First-principles data

[DFT (r2SCAN)] Ni3Cu3Sn2 (Pmmm, No. 47): lowest zone-centre optic mode frequency (negative when imaginary) = 97.28 cm-1
[MN15-L] beta-acetonitrile (MeCN), P = 2 GPa: electron band mass = 1.01 m_e
[PBEsol+D3(BJ)] AlPSSe3 (P1, No. 1) (remark: doubtful: it includes the strain energy of another functional's geometry): E_f = -0.36 eV per atom
[DFT (r2SCAN)] Pd6Se (R-3m), +2% uniaxial strain along [1-100]: average volume per atom = 15.4 Å^3/atom
[r2SCAN+D3(BJ)] C12H16CdN2S8 (C2/m, No. 12), +0.8% (010) biaxial strain: electron band mass = 1.83 m_e
[mBEEF] CsSrP (P4/nmm): electron band mass = 0.41 m_e
[PET-OMat-S (machine-learned potential)] CuPtNi2Al2 (Amm2), +1.6% uniaxial strain along [001]: average volume per atom = 12.8 Å^3/atom
[LAK] ordered WS0.5Se1.5 (P3m1, No. 156) (remark: doubtful: it includes the strain energy of another functional's geometry): energy difference ΔE with respect to the Imm2 ordered configuration = 4.407 meV/atom
[EAM (force field)] FePtNi4 (Cmmm, No. 65), +1.5% (100) biaxial strain: E_strain = 2.420 meV/atom, ⟨σ_∥⟩ (tension positive) = 2.168 GPa
[MACE-MPA-0 (machine-learned potential)] NiCo6Al (P4/mmm, No. 123): bulk modulus K = 187 GPa
[DFT-PBEsol] LaLuSc2Se6 (P3m1, No. 156): cell length a = 4.394 Å, lattice parameter c = 14.73 Å, crystal density = 5.915 g/cm3, average nearest-neighbour interatomic distance = 2.770 Å, shortest La–X distance (X in the first shell) = 2.851 Å, maximum first-shell bond length around lanthanum = 3.377 Å
[DFT-PBEsol] GaFeTa2O8 (Cm, No. 8): hole effective mass (harmonic mean over directions) = 3.138 m_e, maximum spin magnetic moment on a single atom = 3.992 μ_B
[hybrid DFT (HSE06)] wurtzite ZnS (P63mc), +3% biaxial strain in the (11-20) plane, other dimensions held: calculated band-gap energy = 2.99 eV [measured: unstrained ZnS (2H, P63mc): band gap = 3.91 eV (2 K, gap at Gamma)]
[HSE12s] VCo2Ge (Fm-3m, No. 225): density of states N(E) averaged over approximately E_F ± 0.2 eV = 0.426 states/eV per atom, spin polarization P close to the Fermi level = -43.74 %, maximum spin magnetic moment on a single atom = 1.903 μ_B
[DFT-PBEsol] TaIr3Al2 (P4/mmm, No. 123): density of states N(E) averaged over approximately E_F ± 0.2 eV = 0.270 states/eV per atom, polycrystalline shear modulus in the Voigt-Reuss-Hill approximation = 141.7 GPa, Hill Young's modulus E_H = 361.0 GPa, second-order elastic constant C11 = 465.5 GPa, second-order elastic constant C12 = 146.8 GPa, second-order elastic constant C13 = 191.2 GPa
[DFT-PBEsol] PdNi6Ag3Sn2 (P-3m1, No. 164), at the lattice parameters of PdNi6Cu3Sn2: density of states N(E) averaged over approximately E_F ± 0.4 eV = 0.652 states/eV per atom
[r2SCAN+D3(BJ)-ATM] C8H6Te2 (P21/c): average volume per atom = 13.6 Å^3/atom
[MACE-MPA-0 (machine-learned potential)] zirconium germanate (ZrGeO4) (I4_1/amd, No. 141): average volume per atom = 12.2 Å^3/atom [measured: ZrGeO4 (I41/a): volume = 10.41 Å³/atom (diffraction)]
[AM05] HfNi2Ru4Zn (Amm2), -2.25% biaxial strain in the (001) plane: calculated band-gap energy = 0.00 eV
[DFT (LDA)] NaFe2BiO6 (R3, No. 146), spin polarization neglected (remark: doubtful: it includes the strain energy of another functional's geometry): energy relative to the ferromagnetically initialized state = 350.4 meV per Fe atom
[DFT-PBEsol] NbCu2 (I4/mmm, No. 139): lowest zone-centre optic mode frequency (negative when imaginary) = 158.1 cm-1
[DFT (r2SCAN)] Mg6Te5Se (C2/m, No. 12): average volume per atom = 25.3 Å^3/atom
[DFT-PBEsol] Sr2UZnO6 (Fm-3m): calculated band-gap energy = 1.66 eV
[rev-vdW-DF2] WMo2Se6 (P-6m2), +1.5% biaxial strain in the (0001) plane: calculated minimum direct band gap = 1.172 eV